- Au [Fm-3m]: DFT-PBE C44 30.02 GPa, ν_VRH 0.433, longitudinal wave speed c_L in a polycrystal 3.088 km/s, transverse acoustic velocity v_T in polycrystalline form 1.062 km/s, θ_D^el 137.6 K [measured: C44 42 GPa (cubic, single crystal, 296.5 K), Poisson's ratio 0.42 (fcc), longitudinal speed of sound 3104 m/s, transverse speed of sound 1200 m/s (293 K, hard drawn), Debye temperature 162 K (calorimetric, limit T to 0 K)]
- TiMo2NbO8 [Cmm2]: WC (remark: doubtful: it includes the strain energy of another functional's geometry) formation energy -2.4 eV/atom
- potassium strontium nickel oxide KSrNiO3 [Cmce, orthorhombic]: PBE+U mean atomic volume 16 Å3/atom
- Sn2Ge2Se3Te [Pm, monoclinic], +2.25% [010]/[001] shear strain: DFT (LDA) (remark: doubtful: the k-points may have missed a band edge, or a crossing of bands) calculated lowest direct band-gap energy E_dir 0.615 eV
- iron nickel oxide Fe3Ni3O8 [Imm2, orthorhombic], under uniaxial strain of +1.6% in the [001] direction: DFT (LDA) (remark: doubtful) magnetization M 0.4 μ_B/atom
- hafnium tantalum niobium carbide HfTaNb2C4 [P-6m2, hexagonal], under uniaxial strain of -0.75% in the [0001] direction: DFT-PBE electronic DOS in a window of about ±0.2 eV centered on the Fermi energy 0.312 states/eV per atom, energy difference ΔE with respect to the unstrained lattice 1.355 meV/atom, uniaxial tensile stress (negative in compression) -4.258 GPa
- barium zirconium titanium oxide Ba2ZrTiO6 [P4/mmm, tetragonal], under uniaxial strain of -1.2% in the [100] direction: PET-OMAD-S (machine-learned potential) energy difference ΔE with respect to the unstrained lattice 1.535 meV/atom, uniaxial tensile stress (negative in compression) -3.057 GPa
- zinc tin oxide ZnSnO3 [C2/m, monoclinic]: DFT-PBEsol mean atomic volume 13 Å3/atom
- tantalum vanadium oxide Ta3VO10 [Pm, monoclinic], under uniaxial strain of +2% in the [100] direction: DFT (r2SCAN) energy difference ΔE with respect to the unstrained lattice 3.395 meV/atom, uniaxial tensile stress (negative in compression) 4.034 GPa
- nickel molybdenum silicide Ni6MoSi6 [P6/mmm, hexagonal], +1.2% (0001) biaxial strain: DFT (LDA) calculated band gap E_g 0.0 eV
- TeSeO6 [P6/mmm, hexagonal], lattice fixed to that of WSeO6: DFT (LDA) average nearest-neighbor distance ⟨d_NN⟩ 1.849 Å, mean Te-site bond distance (CN = 6) 1.893 Å
- Ni3PtGeSi [P3m1, trigonal]: TPSS electronic DOS in a window of about ±0.4 eV centered on the Fermi energy 0.488 states/eV per atom
- SiC [P-6m2, hexagonal]: DFT-PBE mean atomic volume 9 Å3/atom [measured: SiC (R3m): volume 10.36 Å³/atom (diffraction)]
- ordered Si0.5Sn0.5O2 [Pmn21, orthorhombic]: SevenNet-0 (machine-learned potential) formation energy -2.0 eV/atom
- Si2CGe [R3m, rhombohedral], under uniaxial strain of -1.5% in the [0001] direction: r²SCAN+rVV10 mean atomic volume 15 Å3/atom
- strontium zirconium titanium oxide Sr3ZrTi2O9 [P4/mmm, tetragonal], +2.4% biaxial strain in (001), no Poisson relaxation: DFT-PBE average nearest-neighbor distance ⟨d_NN⟩ 2.170 Å, smallest first-neighbour distance of oxygen 1.923 Å, largest O–ligand distance in the first coordination shell 2.131 Å
- lanthanum lutetium oxide LaLuO3 [C2/m, monoclinic]: MACE-MPA-0 (machine-learned potential) mean atomic volume 15 Å3/atom
- titanium chromium nitride Ti3Cr2N5 [C2/m, monoclinic]: DFT-PBE magnetization M 0.4 μ_B/atom
- ordered Ga0.5Al1.5O3 [Pm, monoclinic]: DFT-PBEsol smallest first-neighbour distance of oxygen 1.728 Å, largest O–ligand distance in the first coordination shell 2.042 Å
- strontium lanthanum niobium oxide Sr2LaNbO6 [Pmm2, orthorhombic]: DFT-PBEsol (remark: doubtful) hole effective mass (harmonic mean over directions) 2.745 mₑ
- laurite (RuS2), under 9 GPa pressure: DFT-PBEsol calculated lowest direct band-gap energy E_dir 0.762 eV [measured: RuS2 (Pa-3) at ambient pressure: smallest direct gap 1.85 eV]
- intermetallic FePtNi2 [P-6m2, hexagonal], +2.4% strain along [1-100], no Poisson relaxation: AM05 electronic DOS in a window of about ±0.2 eV centered on the Fermi energy 1.145 states/eV per atom, mean Fermi speed 2.760 10⁵ m/s, spin polarization near the Fermi level -65.99 %, highest spin moment of any atom 2.695 Bohr magnetons
- iron selenide FeSe [Cmme, orthorhombic], under uniaxial strain of -1.5% in the [010] direction: DFT (LDA) magnetization M 0.0 μ_B/atom
- PbSi3C2Ge2 [Pm, monoclinic]: DFT-PBE electronic DOS in a window of about ±0.2 eV centered on the Fermi energy 0.296 states/eV per atom